Simulation summary

HSE06 hybrid DFT gives tetragonal Ir₂MnAl (No. 123) a N(E) within ~0.2 eV of E_F of 0.240 states/eV per atom, a spin polarisation near the Fermi level of 49.11 % and a largest atomic spin magnetic moment of 4.218 μB.
r2SCAN meta-GGA predicts that NbCoSi (F-43m) (+4.5% uniaxial strain along [111]) (remark: without LO-TO splitting) has a highest phonon wavenumber at q = 0 (without LO–TO splitting) of 335 cm-1.
Experiment gives CuAlSe2 (I-42d) a volume of 21.54 Å³/atom (diffraction). optB88-vdW predicts that tetragonal CuAlSe₂ (No. 84) has a V/N of 26.4 A^3/atom.
r2SCAN meta-GGA predicts that Ta2Ge (I4/mmm) has a ρ_0λ within the basal plane of 15.54 10⁻¹⁶ Ω m² and a bulk resistivity × MFP, c direction of 11.83 10⁻¹⁶ Ω m².
Experimentally, unstrained SnS2 (P-3m1) has a highest zone-centre phonon of 339 cm⁻¹ (single crystal, room-temperature far-infrared reflectivity). DFT-LDA gives berndtite (SnS₂) (No. 164) (shear strain of +0.75% between the [0001] and [112̄0] directions) (remark: doubtful: it relaxed to a cell whose proportions differ from the given one's by over 8%; without LO-TO splitting) a highest phonon wavenumber at q = 0 (without LO–TO splitting) of 335 cm-1.
PET-OMAD-S (machine-learned potential) predicts that orthorhombic Al₂B₃N₄As (No. 44) has a bulk modulus K of 223 GPa.
HSE06 hybrid DFT gives tetragonal CsNaPdH₂ (No. 107) (+0.75% (001) biaxial strain) a computed band gap E_g of 0.85 eV.
PET-OMAD-S (machine-learned potential) predicts that CdGaSbS (R3m) has a Voigt–Reuss–Hill shear modulus of 21.54 GPa, a Young's modulus E in the Hill approximation of 56.73 GPa, a C11 of 87.60 GPa, a C12 of 36.46 GPa, a C13 of 30.95 GPa and a C33 of 92.93 GPa.
HSE06 hybrid DFT gives LuMoO4Br (P-1) (+1.6% uniaxial strain along [001], other dimensions held) a computed band gap E_g of 3.23 eV.
r2SCAN meta-GGA gives tetragonal Sc₂AsO₂ (No. 139) (remark: without LO-TO splitting) a highest phonon wavenumber at q = 0 (without LO–TO splitting) of 636 cm-1.
DFT (PBEsol) gives BaZnAgSnGe (Imm2) a computed band gap E_g of 0.00 eV.
PET-OMAD-S (machine-learned potential) gives monoclinic Sr₂Pb₄Sb₃As (No. 8) (remark: without LO-TO splitting) a highest phonon wavenumber at q = 0 (without LO–TO splitting) of 145 cm-1.